{"formula": "α-sodium disulfide", "sg": "#189", "xc": "GGA-PBE", "me* [m₀]": 0.38}
{"formula": "Co₂RhMo", "sg": "#156", "xc": "GGA-PBEsol", "E_form [eV atom⁻¹]": 0.09}
{"formula": "MgLiP", "sg": "#129", "xc": "PET-OMat-S (machine-learned potential)", "bulk elastic modulus [GPa]": 59}
{"formula": "SiO2", "sg": "P6222", "case": "-1% biaxial strain in the (10-10) plane", "xc": "SCAN", "theoretical direct gap Eg,dir [eV]": 6.480, "experimental value": "unstrained SiO2 (P42/mnm): optical gap = 8.75 eV (single crystal, 290 K, optical absorption threshold)"}
{"formula": "Ti2N2FBr", "sg": "Pmm2", "xc": "PBE+D3(BJ)", "softest optical mode frequency at q = 0 (negative if unstable) [cm⁻¹]": -132.4}
{"formula": "ordered Sn₀.₂₅Si₀.₇₅O₂", "sg": "#156", "xc": "GGA-PBE", "volume [Å^3/atom]": 19.8}
{"formula": "Zn₂CdMgO₄", "sg": "#8", "xc": "LDA", "me* [m₀]": 0.14}
{"formula": "WMoSi4", "sg": "C2/m", "xc": "GGA-PBE", "volume [Å^3/atom]": 13.7}
{"formula": "Mg2Br3I", "sg": "P3m1", "xc": "LDA", "theoretical band gap [eV]": 2.82}
{"formula": "NbVS₄", "sg": "#187", "case": "(0001) plane strained biaxially by -1.2%", "xc": "vdW-DF-cx", "density of states within about 0.2 eV of the Fermi energy [states/eV per atom]": 0.632, "electron spin polarization in an energy window around EF [%]": -15.22, "largest on-site spin moment [μB]": 0.952}
{"formula": "Sn₂GeSiO₈", "sg": "#82", "xc": "GGA-PBEsol", "remark": "without LO-TO splitting", "ω_max(Γ) [cm⁻¹]": 847}
{"formula": "tungsten diselenide (WSe₂)", "case": "free-standing 2D crystal, biaxial in-plane strain ε = +3%", "xc": "GFN1-xTB (tight binding)", "softest optical mode frequency at q = 0 (negative if unstable) [cm⁻¹]": 174.2}
{"formula": "Ti₂ZrHfO₈", "sg": "#21", "xc": "GGA-PBEsol", "softest optical mode frequency at q = 0 (negative if unstable) [cm⁻¹]": -119.3, "orientationally averaged electronic relative permittivity εr,∞": 5.507, "zero-frequency electronic refractive index (directional average)": 2.347}
{"formula": "Ta₃SbO₁₀", "sg": "#25", "case": "ε_[001] = +2.4%, uniaxial", "xc": "GGA-PBEsol", "volume [Å^3/atom]": 14.0}
{"formula": "chromium(III) telluride (Cr₂Te₃)", "sg": "#148", "case": "(11-20) plane strained biaxially by -0.5%", "xc": "GGA-PBEsol", "density of states within about 0.2 eV of the Fermi energy [states/eV per atom]": 0.357, "electron spin polarization in an energy window around EF [%]": 66.23, "largest on-site spin moment [μB]": 2.973, "strain energy per atom [meV per atom]": 0.375, "half-trace of the in-plane stress tensor (compression negative) [GPa]": -0.461, "experimental value": "Cr2Te3 (P-31c): ordered moment = 2.78 μB (for Cr, the largest of three Cr sites, by neutron scattering, on a single crystal)"}
{"formula": "CrB-type vanadium monoboride", "sg": "#63", "case": "(001) in-plane biaxial strain of +1.5%, no out-of-plane cell relaxation", "xc": "GGA-PBE", "density of states within about 0.2 eV of the Fermi energy [states/eV per atom]": 0.323, "average Fermi velocity [10⁵ m/s]": 3.746, "strain energy per atom [meV per atom]": 8.426, "half-trace of the in-plane stress tensor (compression negative) [GPa]": 9.614}
{"formula": "GeSi2O6", "sg": "C222", "xc": "GGA-PBE", "remark": "doubtful", "harmonic average of the effective mass of holes over crystal directions [m₀]": 2.844}
{"formula": "Zr₂CaBaO₆", "sg": "#121", "case": "lattice parameters set to SrCaZr₂O₆ values", "xc": "r²SCAN", "me* [m₀]": 0.99}
{"formula": "Cu₄ScY₃", "sg": "#229", "case": "(111) plane strained biaxially by +1%", "xc": "GGA-PBE", "volume [Å^3/atom]": 20.4}
{"formula": "Hg₄PbS₅", "sg": "#44", "case": "(100) in-plane biaxial strain of +2%, no out-of-plane cell relaxation", "xc": "LDA", "theoretical direct gap Eg,dir [eV]": 1.074}
{"formula": "AlGa₃TlSb₅", "sg": "#160", "xc": "GGA-PBEsol", "volume [Å^3/atom]": 30.3}
{"formula": "Au₃Mn₃O₈", "sg": "#155", "xc": "GGA-PBE", "net magnetic moment μ [μB/atom]": 0.78}
{"formula": "BiSbI₆", "case": "free-standing 2D crystal, biaxial in-plane strain ε = -0.8%", "xc": "GGA-PBEsol", "IP [eV]": 6.19}
{"formula": "TiTaHf₂O₈", "sg": "#25", "xc": "LDA", "ρ_calc [g/cm3]": 9.691, "nearest-neighbor distance averaged over all atoms [Å]": 2.005, "lattice parameter a [Å]": 3.482, "cell parameter along the b axis [Å]": 6.992, "c [Å]": 5.024, "mean bond length between the Ta site and its 8 nearest neighbours [Å]": 2.117}